DFT-LDA gives cubic AlCu$_2$Ir (F$\bar{4}$3m, #216) a mean atomic volume of 12.4 Å3/atom.
r²SCAN gives cubic AuCa$_2$O$_6$Sc (Fm$\bar{3}$m, #225) a mean atomic volume of 12.5 Å3/atom.
PET-OMAD-S (machine-learned potential) gives rhombohedral GeSSeSn (R3m, #160) a mean atomic volume of 22.8 Å3/atom.
DFT-LDA gives hexagonal HgP$_2$ (P6$_3$/mmc, #194) (remark: doubtful: it relaxed to a cell whose proportions differ from the given one's by over 8%) a mean atomic volume of 20.1 Å3/atom.
r²SCAN predicts that tetragonal CdMgSe$_2$ (P$\bar{4}$m2, #115) has a mean atomic volume of 27.5 Å3/atom.
optPBE-vdW gives trigonal AlCo$_2$Si$_2$ (P$\bar{3}$m1, #164) ((10$\bar{1}$0) biaxial strain, ε = +1.5%) a mean atomic volume of 12.8 Å3/atom.
PBEsol+D3 predicts that trigonal AlGa$_2$P$_2$Sb (P3m1, #156) (pressure: 3 GPa) has a mean atomic volume of 21.9 Å3/atom.
optPBE-vdW predicts that monoclinic BaGd$_2$O$_3$ (C2/m, #12) has a mean atomic volume of 16.8 Å3/atom.
r2SCAN+D3(BJ)-ATM gives monoclinic CdMg$_2$O$_4$Zn (Cm, #8) ((001) biaxial strain, ε = +1%) a mean atomic volume of 12.9 Å3/atom.
PET-MAD-S 1.6 (machine-learned potential) predicts that tetragonal MgTi$_2$Zr (P4mm, #99) has a mean atomic volume of 20.1 Å3/atom.
GGA-PBEsol predicts that β-Al$_2$O$_4$Sr (P6$_3$22, #182) has a mean atomic volume of 13.9 Å3/atom. In experiments on Al2O4Sr (P21), the volume is 13.71 Å³/atom (diffraction).
PET-OMat-S (machine-learned potential) gives cubic O$_8$TiZn$_6$ (Fm$\bar{3}$m, #225) (-1.5% uniaxial strain parallel to [111]) a mean atomic volume of 10.8 Å3/atom.
HSE gives hexagonal CSnYZr (P6$_3$mc, #186) a mean atomic volume of 19.8 Å3/atom.
optPBE-vdW gives monoclinic SSe$_2$Sn$_2$ (Pm, #6) a mean atomic volume of 26.5 Å3/atom.
GGA-PBEsol gives tetragonal AlCInTi$_2$ (P4/mmm, #123) a mean atomic volume of 14.5 Å3/atom.
GGA-PBEsol gives monoclinic CaMg$_3$Se$_4$ (Cm, #8) (-3.6% uniaxial strain parallel to [010]) a mean atomic volume of 27.8 Å3/atom.
r²SCAN gives tetragonal Hf$_2$MoRu (P4/mmm, #123) a mean atomic volume of 17.5 Å3/atom.
r2SCAN+SOC gives tetragonal AuHfZr$_4$ (P4/mmm, #123) a mean atomic volume of 22.0 Å3/atom.
GGA-PBEsol predicts that orthorhombic AsCo$_2$Ni$_2$P (Imma, #74) has a mean atomic volume of 11.4 Å3/atom.
r2SCAN+D3(BJ) predicts that ZnCu2SiS4 (Pmn21) has a mean atomic volume of 17.6 Å3/atom. As measured, it has a volume of 18.26 Å³/atom (296 K, diffraction).
GGA-PBEsol predicts that cubic AgAuMgY (F$\bar{4}$3m, #216) has a mean atomic volume of 20.2 Å3/atom.
EAM (force field) predicts that orthorhombic Pd$_2$W (Immm, #71) has a mean atomic volume of 16.1 Å3/atom.
PET-OMAD-S (machine-learned potential) gives tetragonal Al$_3$NbPd$_2$ (P4/mmm, #123) a mean atomic volume of 14.9 Å3/atom.
GGA-PBEsol predicts that tetragonal Cs$_5$CuO$_2$Te (P4/mmm, #123) (pressure: 1 GPa) has a mean atomic volume of 34.6 Å3/atom.
PET-OMat-S (machine-learned potential) gives hexagonal HgKPRb (P6$_3$mc, #186) a mean atomic volume of 32.8 Å3/atom.
HSE gives trigonal Al$_2$LaSi$_2$ (P$\bar{3}$m1, #164) a mean atomic volume of 21.6 Å3/atom.
r²SCAN gives orthorhombic Al$_5$W$_3$ (Pmmm, #47) a mean atomic volume of 15.0 Å3/atom.
DFT-LDA gives cubic CoPtSi (F$\bar{4}$3m, #216) a mean atomic volume of 13.2 Å3/atom.
GGA-PBEsol predicts that monoclinic Al$_3$Ru$_2$Ti (Pm, #6) has a mean atomic volume of 14.5 Å3/atom.
GGA-PBEsol gives orthorhombic GaIn$_3$P$_2$Sb$_2$ (Pmm2, #25) a mean atomic volume of 28.3 Å3/atom.
PET-OMat-S (machine-learned potential) gives rhombohedral Al$_4$As$_3$GaSb$_2$ (R3m, #160) a mean atomic volume of 26.1 Å3/atom.
GGA-PBEsol gives tetragonal Mg$_5$S$_3$Te$_2$ (I$\bar{4}$m2, #119) a mean atomic volume of 26.4 Å3/atom.